Calculated properties

## La3Y3Li3Mg2Al [Imm2, no. 44]
GGA-PBEsol results
frequency of the lowest Γ-point optical mode (negative values denote imaginary frequencies): 46.60 cm⁻¹

## PdNi2Ga [P4/mmm, no. 123]
HISS results
remark: doubtful: the cell isn't fully relaxed
average volume per atom: 13.3 Å^3/atom

## chalcopyrite CdSiSb2
LDA results
average volume per atom: 28.7 Å^3/atom

## BeAg2PbSe4 [I-4], on the lattice of BeAg2GeSe4
GGA-PBEsol results
remark: without LO-TO splitting
highest phonon wavenumber at q = 0 (without LO–TO splitting): 552 cm⁻¹

## BaSrPdGa [R3m, no. 160], P = 2 GPa
vdW-DF results
DOS within ~0.2 eV of E_F: 0.953 states/eV per atom
Fermi velocity averaged over the Fermi surface: 3.223 10⁵ m/s

## MgCd5S2Te4 [P3m1, no. 156]
B1WC results
theoretical lowest direct bandgap: 1.056 eV

## Y2LuInO [P4/mmm, no. 123]
SevenNet-l3i5 (machine-learned potential) results
E_form: -1.52 eV atom⁻¹

## SnSi6C [P-42m, no. 111], -1.2% (001) biaxial strain
SCAN+rVV10 results
average volume per atom: 18.2 Å^3/atom

## SrMgAg2Ga2 [P-3m1, no. 164]
GGA-PBEsol results
room-temperature resistivity: 15.6 uOhm cm

## Sn3SiO8 [R-3, no. 148]
GGA-PBEsol results
E_form: -1.84 eV atom⁻¹

## K2MgGeSe2S2 [C2, no. 5]
vdW-DF2 results
remark: doubtful
hole conductivity effective mass (directional harmonic mean): 1.493 m₀

## InGa2Al3As6 [P3m1, no. 156], +4.5% (0001) biaxial strain
r²SCAN results
remark: without LO-TO splitting
highest phonon wavenumber at q = 0 (without LO–TO splitting): 367 cm⁻¹

## MgPb2I6 [C2/m, no. 12], uniaxially strained by +3% along [010]
PET-MAD-S 1.6+D3(BJ) (machine-learned potential) results
frequency of the lowest Γ-point optical mode (negative values denote imaginary frequencies): 18.98 cm⁻¹

## Ag2Au3Zn [P4/mmm]
HSE results
C33: 130.7 GPa
C44: 43.10 GPa
polycrystalline Poisson's ratio ν (Hill average): 0.396
speed of sound (longitudinal, polycrystalline): 3.278 km s⁻¹
v_t (polycrystal): 1.360 km s⁻¹
elastic-constant Debye temperature T_D: 178.1 K

## Cs2K2Mg4SbP3 [I4mm]
LDA results
C13: 16.98 GPa
C33: 32.74 GPa
C44: 8.76 GPa
polycrystalline Poisson's ratio ν (Hill average): 0.261
speed of sound (longitudinal, polycrystalline): 3.784 km s⁻¹
v_t (polycrystal): 2.151 km s⁻¹

## BaLiN [I4mm, no. 107]
GGA-PBEsol results
hole conductivity effective mass (directional harmonic mean): 0.700 m₀

## γ-molybdenum monocarbide, +2% (10-10) biaxial strain
GGA-PBEsol results
average volume per atom: 10.4 Å^3/atom

## CdAg2SnTe4 [I-42m, no. 121]
MACE-MPA-0 (machine-learned potential) results
C44: 14.76 GPa
polycrystalline Poisson's ratio ν (Hill average): 0.360
speed of sound (longitudinal, polycrystalline): 2.882 km s⁻¹
v_t (polycrystal): 1.348 km s⁻¹
elastic-constant Debye temperature T_D: 138.1 K

## AgCu2InS4 [I-42m, no. 121]
r²SCAN results
room-temperature resistivity: 39.0 uOhm cm

## Pb2Sn2S3Te [Amm2]
r2SCANh results
theoretical lowest direct bandgap: 1.182 eV

## Lu4Au3Li [P4/mmm, no. 123]
LDA results
DOS within ~0.2 eV of E_F: 0.527 states/eV per atom

## CdZn3Se4 [P-4m2, no. 115], biaxially strained by +1.5% in the (110) plane, cell otherwise fixed
r²SCAN results
theoretical E_gap: 1.40 eV
experiment: CdZn3Se4 (alloy, F-43m): band gap = 2.46 eV (film, 15 K, photoluminescence)

## Si3Ge3N8 [R-3m, no. 166]
HSE results
theoretical E_gap: 4.05 eV

## La3YLu2Se3S3 [Cm, no. 8]
PET-MAD-S 1.6 (machine-learned potential) results
E_form: -2.20 eV atom⁻¹

## Ag3TaS3Te [R3m, no. 160]
PET-MAD-S 1.6 (machine-learned potential) results
G_VRH: 11.83 GPa
E_Hill: 29.75 GPa
C11: 48.39 GPa
C12: 16.96 GPa
C13: 11.45 GPa
C33: 22.72 GPa

## Y6Co4NiPd [I4/mmm, no. 139], uniaxially strained by -2.4% along [100]
GGA-PBEsol results
remark: without LO-TO splitting
highest phonon wavenumber at q = 0 (without LO–TO splitting): 200 cm⁻¹

## CsNbOBrCl3 [P1, no. 1], in the unit cell of CsVOBrCl3
GGA-PBEsol results
frequency of the lowest Γ-point optical mode (negative values denote imaginary frequencies): 43.94 cm⁻¹

## WTi3C4 [Pmm2, no. 25]
r²SCAN results
average volume per atom: 10.7 Å^3/atom

## magnesium metasilicate (MgSiO3) [P2_1/m, no. 11]
SevenNet-0+D3(BJ) (machine-learned potential) results
G_VRH: 44.38 GPa
E_Hill: 109.2 GPa
polycrystalline Poisson's ratio ν (Hill average): 0.230
experiment: MgSiO3 (orthorhombic): Poisson's ratio = 0.216 (single crystal, 298 K, Hill average from single-crystal elastic constants, Brillouin scattering); MgSiO3 (perovskite, Pnma): shear modulus = 184 GPa (isotropic aggregate value); MgSiO3 (phase not stated): Young's modulus = 90 GPa (ceramic)

## zirconium germanate (ZrGeO4) [Cmmm, no. 65], -1.5% (001) biaxial strain
GAM results
frequency of the lowest Γ-point optical mode (negative values denote imaginary frequencies): 126.5 cm⁻¹
mean high-frequency relative permittivity: 4.854
zero-frequency electronic refractive index (directional average): 2.203

## ZrTa3Si2Ge2Te4 [Fmm2, no. 42]
r2SCAN+D3(BJ) results
average volume per atom: 21.7 Å^3/atom

## Mo3WS12 [P1, no. 1]
HSE results
remark: doubtful: it relaxed to a cell whose proportions differ from the given one's by over 8%
average volume per atom: 27.1 Å^3/atom